DFT results

compound; symmetry; system; functional; remark; result; lab value
WSSe; R3m; neutral S-on-Se antisite, 36-atom cell, from the pure elements; PBE+D3(BJ); -; E_f -0.62 eV; -
MgSnAs2; R3m; (11-20) surface, 8.7 Å film; RPBE; -; calculated band gap 0.55 eV; -
B2SbP; P-4m2; -; DFT (LDA); -; highest Gamma-point phonon wavenumber of the calculated cell 733.6 cm⁻¹; -
Pb2SSe; R-3m; P substituting for Se, 1 in 7; DFT-PBE; -; "a 4.299 angstrom; unit-cell parameter c 21.04 angstrom; mean dopant–neighbour distance over the 6 closest atoms 2.927 angstrom; change in cell volume per atom -1.791 %"; -
SnGe2O6; C2; -; DFT-r2SCAN; -; mean atomic volume 14.7 Å3/atom; -
scandium niobium silicide ScNbSi4; Amm2; -; SevenNet-l3i5 (machine-learned potential); without LO-TO splitting; ω_max(Γ) 375 cm⁻¹; -
In2GaSb3; Imm2; -; PW91; -; incompressibility 40 GPa; -
InAlSb2; Cm; -; DFT (LDA); -; "a 7.706 angstrom; b 4.449 angstrom; unit-cell parameter c 7.705 angstrom; mass per unit volume 5.137 g/cm^3; mean nearest-neighbour distance 2.687 angstrom; Sb–neighbour distance averaged over the 4 closest atoms 2.726 angstrom"; -
Ge5SiAsP5; Cm; two-dimensional (2D) nanosheet, 3 layers thick; HSE06@PBE; doubtful; ionization potential (IP) 5.13 eV; -
Ga3P2As; P3m1; (11-20) facet, slab thickness = 3.9 Å; MS2; -; E_vac − E_CBM 3.71 eV; -
BiPO4; Cmcm; (100) facet, slab thickness = 10.5 Å; DFT-r2SCAN; -; E_vac − E_CBM 3.95 eV; -
InSb-I; -; -; revPBE; -; calculated band gap 0.00 eV; band gap 0.16 eV